According to r2SCAN meta-GGA, the neutral point defect $\mathrm{P_{As}}$ (site 4 of 5) in Al$_4$In$_3$P$_2$As$_5$ (Cm) (42-atom supercell) has a mean outward relaxation of the nearest neighbours around the defect of -0.061 Å and a maximum atomic displacement in the host lattice of 0.063 Å.
At the HSE06 hybrid DFT level, the (101) face of Sc$_6$C$_2$Bi$_3$ (I4/mmm) (slab thickness = 13.0 Å) shows an electronic DOS in a window of about ±0.2 eV centered on the Fermi energy of 0.368 states/eV per atom.
According to GGA-PBEsol, a neutral O vacancy (site 1 of 4) in LiSb3O8 (P21/c) (48-atom cell) has a calculated widest DOS gap near the Fermi level E$_F$ of 1.358 eV and a calculated gap between the highest occupied and lowest unoccupied levels of 1.358 eV.
At the PBE0@PBE level, the (10-10) surface of wurtzite CdTe (P63mc) (7.9 Å film) shows a calculated E$_g$^dir of 2.773 eV. Experimentally, CdTe (P63mc) has a band gap of 1.47 eV (film, UV-Vis absorption).
According to PET-OMAD-S (machine-learned potential), Ga$_3$RhIr$_2$Mg$_3$ (P$\bar{6}$2m) has a volume of 15.3 Å3/atom.
At the vdW-DF-C09 level, Tl2HfCl4IBr (Cm) shows a volume of 29.1 Å3/atom.
According to HSE06 hybrid DFT, the (10$\bar{1}$0) face of Cu$_4$ZrMg$_3$ (R$\bar{3}$m) (slab thickness = 6.4 Å) has a calculated band gap E$_g$ of 0.00 eV.
According to r2SCAN meta-GGA, the point defect $\mathrm{Sn_{Ni}}$ in L10 FeNi (dopant: Sn, 6.25%) has an electronic DOS in a window of about ±0.4 eV centered on the Fermi energy of 0.607 states/eV per atom, a spin polarization P close to the Fermi level of -51.40 %, a net spin magnetic moment per cell of 54.44 μ_B and a maximum local spin moment of 2.899 μ_B.
According to EAM (force field), Co3PtPd2 (C2/m) (remark: without LO-TO splitting) has a highest phonon wavenumber at q = 0 (without LO–TO splitting) of 264 cm⁻¹.
At the HSE06 hybrid DFT level, the (001) surface of Pt3Sn2 (Pnma) (8.8 Å film) (remark: doubtful: it includes the strain energy of another functional's geometry) shows a specific surface energy of 0.92 J/m2.
At the TASK level, the neutral point defect $\mathrm{Mg_{i}}$ in Mg$_2$CaS$_3$ (P$\bar{3}$m1) (24-atom supercell) (remark: doubtful: the moment doesn't fit the electron count, so bands are partly filled on this k-mesh) shows a net spin magnetic moment per cell of 1.889 μ_B and a maximum local spin moment of 0.151 μ_B.
According to PET-OMat-S (machine-learned potential), a neutral Ti vacancy (site 1 of 2) in Ti4VCrN6 (C2/m) (24-atom cell, from the pure elements) has an E$_{form}$ of 2.79 eV.